According to r2SCAN, neutral V(Ga) in hexagonal GaZr2N [P63/mmc, no. 194] has a M_tot(with vacancy) − M_tot(pristine) of 1.45 μB.
According to a calculation of effective masses (r2SCAN on HSE06's structure, without spin-orbit coupling), Li13P4N10Br3 [Fm-3m] has an electron DOS mass of 0.74 m_e, a hole density-of-states effective mass of 5.19 m_e, an avg. mh* of 3.57 m_e, a minimum CB to CB+1 separation ΔE_min around the CBM of 1.09 eV, an electron effective mass in the lightest direction of 0.77 m_e and an effective electron mass mn* in the direction of largest mass of 0.77 m_e.
Experimentally, Li3AlH6 (R-3) has a volume of 8.94 Å³/atom (diffraction). At the r2SCAN level, rhombohedral lithium hexahydroaluminate [R-3, no. 148] shows a cell volume per atom of 9 Å^3/atom.
At the r2SCAN level, an orthorhombic Ir3Mg(001) slab [Imm2, no. 44] shows a γ_surf of 2.3 J/m2.
According to an optimally tuned hybrid with spin-orbit coupling, BaHf(BO3)2 [R-3c] has a calculated bandgap of 8.1 eV.
At the r2SCAN level, an orthorhombic Ag6Y5Ca(100) slab [Cmmm, no. 65] shows a vacuum work function of 3.2 eV.
At the r2SCAN level, tetragonal PbBe2Zr2 [P4/mbm, no. 127] shows a mass per unit volume of 7.94 g/cm³, an E_hull (compound itself excluded from the hull) of 102 meV per atom, a cohesive energy Ec of 4.61 eV per atom and an electronic DOS g(EF) of 0.51 per eV per atom.
At the r2SCAN level, triclinic Ca2Se3O8 [P-1, no. 2] shows a calculated bandgap of 3.9 eV.
At the r2SCAN level, tetragonal Zn2OSe [I-42d, no. 122] shows a shear modulus G of 35 GPa and an E-modulus of 95 GPa.
At the PBE0 level, trigonal CaBa2O3 [P-3m1, no. 164] shows a cell volume per atom of 19 Å^3/atom.
According to r2SCAN, from the elastic constants, Ba7SrCu16O16 [I-42m] has a compressional wave speed in the polycrystal of 4.26 km s⁻¹, a polycrystalline transverse sound velocity of 1.98 km s⁻¹ and a θD from the elastic constants Cij of 259 K.
According to r2SCAN+rVV10, orthorhombic GaNi8As2 [Immm, no. 71] has a cell volume per atom of 12 Å^3/atom.
At the the study of doping limits (r2SCAN, against HSE06's band edges) level, monoclinic Y2O5Te [P21/c, no. 14] shows an n-type Fermi-level limit below EC of 1.62 eV and a p-type doping limit above the VBM of 2.31 eV.
According to r2SCAN, monoclinic Y5Ge3C [C2/m, no. 12] (non-spin-polarized) has a mass per unit volume of 5.42 g/cm³, a cohesive energy Ec of 5.29 eV per atom and an electronic DOS g(EF) of 0.456 per eV per atom.
According to G0W0@r2SCAN, orthorhombic AlAs3O6 [Cmc21, no. 36] has a bandgap calculated with G0W0 of 5.56 eV.
According to r2SCAN, Cr2GeO6 [P42/mnm] has a shear modulus G of 130 GPa and an E-modulus of 335 GPa.